r2SCAN+rVV10 predicts that triclinic C16H20Gd2O20S2 in P-1 has an energy above the convex hull of 116 meV/atom, an energy of cohesion of 5.05 eV atom⁻¹ and a crystal density of 2.56 g/cc.
r2SCAN predicts that Ba2Au2In in P4/mbm has a wavelength at the reflectance minimum of 390 nm and a dip reflectance of 33 %.
r2SCAN gives tetragonal Y4RhIn3 in P4/mmm a log-log slope of magnetic moment versus volume of 0.80 and an inverse volume compressibility of 69.8 GPa.
r2SCAN gives SrNiGe in Pnma a main component Vzz of the EFG tensor at Sr of -4.05 ×10²¹ V/m², an electric field gradient asymmetry η at the strontium nucleus of 0.58, an absolute value of the nuclear quadrupole coupling constant of strontium of 29.8 MHz, a Sr NQR frequency ν_NQR (highest line) of 4.84 MHz, a main component Vzz of the EFG tensor at Ni of -2.91 ×10²¹ V/m² and an electric field gradient asymmetry η at the nickel nucleus of 0.57.
r2SCAN gives tetragonal MgSc8S4 in I4/m an incompressibility of 71 GPa.
r2SCAN+rVV10 gives Ba2AlTiTe5 in Cmc21 an opposite-spin valence band edge below the VBM of 0.40 eV and a width of the fully spin-polarized energy window above the CBM of 0.33 eV.
r2SCAN predicts that hexagonal LaCo3Ga2 in P6/mmm has a density of states at the Fermi level of 0.71 per eV per atom.
r2SCAN gives monoclinic PuTaO4 in P2/c an energy separation to the next valence band of the same spin of 0.14 eV.
r2SCAN+rVV10 predicts that hexagonal lithium astatide in P6_3mc has an in-plane (ab) electron effective mass of 0.27 m_0 and a me* along c of 0.26 m_0.
r2SCAN predicts that orthorhombic TiPt in Pnma has a free-carrier plasma energy without interband screening of 2.86 eV, a lowest bare plasma energy over all polarisations of 2.19 eV, a lowest-energy plasmon of 12.00 eV, a solar absorptivity of the opaque material of 46 %, a visible light transmittance of a 10 nm film of 20 % and a width of the hyperbolic region of 0.00 eV.
r2SCAN+rVV10 predicts that monoclinic Cs3OF in P2_1/m has an electron effective mass me* along the b direction of 0.45 m_0, a me* at 11° from a of 0.46 m_0 and an electron m* at 11° relative to the a–b plane normal of 0.59 m_0.
r2SCAN+rVV10 gives tetragonal CaSn2Sb in P4/mmm a NN Ca–Sb separation of 3.24 angstrom and a first-neighbor distance r(Sn–Sn) of 3.24 angstrom.
HSE06 predicts that Hf3Ni2Pd2As4 in Pm has a theoretical energy gap of 0.00 eV.
r2SCAN gives orthorhombic HfPd2 in Cmcm a mean atoms-in-molecules (AIM) charge on Hf of 1.77 e and a mean atoms-in-molecules (AIM) charge on Pd of -0.89 e.
r2SCAN gives tetragonal Y2FeIrSi2 in P-4m2 a μ_0M_s of 0.009 T and a Fermi-level spin polarization of 11 %.
r2SCAN predicts that orthorhombic CaGe2S4 in Pnma has a NN Ge–S separation of 2.20 angstrom and a NN Ca–S separation of 2.80 angstrom.
r2SCAN gives orthorhombic Na3OsN3 in Cmcm an average volume of sodium atoms by Bader partitioning of 9.0 Å^3, an average volume of osmium atoms by Bader partitioning of 24.1 Å^3 and an average volume of nitrogen atoms by Bader partitioning of 20.1 Å^3.
r2SCAN+U+rVV10 predicts that monoclinic MnGeI4 in C2/m has a CBM effective mass of 0.43 m_0.
HSE06 predicts that orthorhombic Na2ZnSe2 in Ibam has a theoretical Eg (direct) of 2.88 eV, a theoretical Eg (with SOC) of 2.75 eV and a theoretical smallest direct gap including spin–orbit coupling (SOC) of 2.75 eV. In the lab, it shows a band gap of 2.9 eV (powder, diffuse reflectance).
r2SCAN+U gives monoclinic Cs4UBr7 in C2/m an opposite-spin valence band edge below the VBM of 1.71 eV and a width of the fully spin-polarized energy window above the CBM of 0.60 eV.
r2SCAN+rVV10 predicts that monoclinic La4Sb2PSe in P2/m (remark: metallic, and in good metals electrons carry most of the heat) has a Pugh's ratio B/G of 1.73, a compressional wave velocity of 4.41 km s⁻¹, a sound velocity vT (shear mode) of 2.52 km s⁻¹, a Debye velocity of 2.80 km s⁻¹, a θD of 264 K and an amorphous limit of the lattice thermal conductivity of 0.53 W/mK.
r2SCAN+rVV10 predicts that trigonal LaZn2Sb2 in P-3m1 has a real permittivity ε′ at 633 nm of 6.8 and an imaginary part of the dielectric function at 633 nm of 16.
r2SCAN predicts that SrPtSn4 in Cmcm has an average volume of strontium atoms by Bader partitioning of 20.1 Å^3, an average volume of platinum atoms by Bader partitioning of 25.6 Å^3 and an average volume of tin atoms by Bader partitioning of 27.4 Å^3.
r2SCAN shifted to the HSE06 gap predicts that Cs2RbLaF6 in P21/c has a static refractive index n(0) of 1.47, a high-frequency dielectric constant ε∞ of 2.16, a RI at 589 nm of 1.48, an optical birefringence (λ → ∞) of 0.003, a birefringence (λ = 589 nm) of 0.003 and an Abbe number of 81.